First-principles data

crystal & symmetry & case & experiment & theory & calculated E_gap [eV] \\
\hline
PdRuSi4 & R-3m & (11-20) face, 8.1 Å thick film & - & PBE & 0.00 \\
CuLuS2 & P3m1 & - & - & HSEsol & 2.23 \\
SnSi3 & P3m1 & (11-20) surface, 4.1 Å film, hydrogen-capped & - & LDA & 2.60 \\
VAlSb & P3112 & - & - & PBE & 0.00 \\
HgZnSe2 & P63mc & (10-10) surface, 3.6 Å film & - & HSE06 & 1.87 \\
rock-salt scandium nitride & - & - & band gap 1.2 eV (rock salt, ARPES) & PBEsol & 0.00 \\
ordered Sn0.5Ge0.5Se0.5Te0.5 & R3m & (11-20) face, 8.4 Å thick film & - & r2SCAN+rVV10 & 0.73 \\
SnCdS2 & R3m & 2D sheet, N = 2 layers & - & rev-vdW-DF2 & 0.68 \\
TiTaZr2Si8 & Cm & - & - & revPBE & 0.00 \\
AlB3N4 & - & 2D sheet & - & HSE06 & 5.10 \\
Ta2Ti & P-3m1 & (0001) face, 14.1 Å thick film & - & PBE & 0.00 \\
InAl3PAs3 & Pm & - & - & HSE06@PBE & 1.84 \\
wurtzite CdTe & P63mc & - & CdTe (wurtzite, P63mc): band gap 1.53 eV (nanostructure, micro-photoluminescence) & PBE0@PBE & 2.21 \\
Ir2Co & P-3m1 & (0001) face, 6.4 Å thick film & - & PW91 & 0.00 \\
AlScIn2O6 & R3 & - & - & PBE & 2.65 \\
ZnCd2Te3 & P3m1 & (11-20) face, 9.2 Å thick film & - & PBE & 1.46 \\
yttrium scandate & R-3 & - & YScO3 (phase not stated): band gap 5.8 eV (film, co-sputtered on Ge) & B3LYP & 6.53 \\
CrCl3 & - & sheet & - & HSE06 & 3.74 \\
NiFeB2 & Pmn2_1 & (010) face, 15.3 Å thick film & - & r²SCAN & 0.00 \\
HfO2 & - & (100) film, about 7 Å thick, with Se for the outermost O & - & revPBE & 0.00 \\
AgNa2Sb & Cmcm & - & - & r²SCAN & 0.91 \\
Zn2CuNi & P4/mmm & (110) face, 7.7 Å thick film & - & PBE & 0.00 \\
Cd4BeSe2Te3 & Cm & (010) face, 6.5 Å thick film & - & PBEsol+D3 & 1.69 \\
zinc-blende Si0.5Ge0.5 & F-43m & - & Si0.5Ge0.5 (alloy, amorphous): optical gap 1.45 eV (film, hydrogenated a-Si,Ge:H, about 50 at.% Ge, glow discharge, Tauc plot) & HSE06 & 1.11 \\